DFT results

- LiBeTiF7 (space group Cm, monoclinic): r²SCAN+U atomic volume 13.3 Å3/atom
- InAlSnO5 (space group P-1, triclinic): r²SCAN+rVV10 E_f -2.29 eV atom⁻¹
- Nb4CrC4 (001) (space group I4/m, tetragonal), non-spin-polarized: PBEsol surface formation energy 2.15 J m-2
- CaBi(PO4)Cl2 (space group P-1, triclinic): r²SCAN+rVV10 bulk modulus K 55 GPa
- dzharkenite (FeSe2): r2SCAN atomic volume 16.0 Å3/atom; vs experiment: FeSe2 (Pnnm): volume 16.52 Å³/atom (198 K, diffraction)
- As (space group R-3m, rhombohedral): r²SCAN+rVV10 theoretical density 5.20 g/cm³, energy above the convex hull of competing phases 7 meV atom⁻¹, cohesive energy 3.06 eV atom⁻¹, electronic density of states at the Fermi level N(EF) 0.12 per eV per atom; vs experiment: As (gray, rhombohedral, R-3m): density 5720 kg/m³ (293 K)
- BC3N (space group R-3m, rhombohedral): r2SCAN modulus of rigidity 107 GPa, Young's modulus of elasticity 256 GPa
- Sr2RuIO6 (space group P-1, triclinic): r2SCAN largest local moment 1.36 μB, saturation magnetization 0.00 T, abs((N_↑ − N_↓)/(N_↑ + N_↓)) at EF 0.00 %, energy change from FM to the most stable non-FM ordering -97 meV per magnetic atom
- NbV2C2 (space group R-3m, rhombohedral): r2SCAN theoretical density 6.53 g/cm³, energy above the convex hull of competing phases 64 meV atom⁻¹, cohesive energy 6.77 eV atom⁻¹, electronic density of states at the Fermi level N(EF) 0.49 per eV per atom
- Bi2GeS5 (space group Pbca, orthorhombic): r²SCAN+rVV10 atomic volume 24.3 Å3/atom
- ScGa2N3 (space group P3m1), no spin: r2SCAN theoretical density 6.22 g/cm³, cohesive energy 4.83 eV atom⁻¹
- GeSi2Se6 (space group Fdd2): r²SCAN+rVV10 theoretical density 4.27 g/cm³, energy above the convex hull of competing phases 1 meV atom⁻¹, cohesive energy 3.76 eV atom⁻¹
- YAu3P2 (space group C2/c, monoclinic): r²SCAN+rVV10 theoretical density 9.97 g/cm³, energy above the convex hull of competing phases 88 meV atom⁻¹, cohesive energy 4.39 eV atom⁻¹, electronic density of states at the Fermi level N(EF) 0.13 per eV per atom
- Cs2Pt (space group P63/mmc, hexagonal): r2SCAN calculated energy band gap 2.04 eV
- Mo6AgC (space group R-3m): r2SCAN theoretical density 9.56 g/cm³, energy above the convex hull of competing phases 408 meV atom⁻¹, cohesive energy 5.18 eV atom⁻¹, electronic density of states at the Fermi level N(EF) 0.81 per eV per atom
- Mn3Ti5N5 (space group P4/mmm): r2SCAN net magnetization 0.00 Bohr magnetons per atom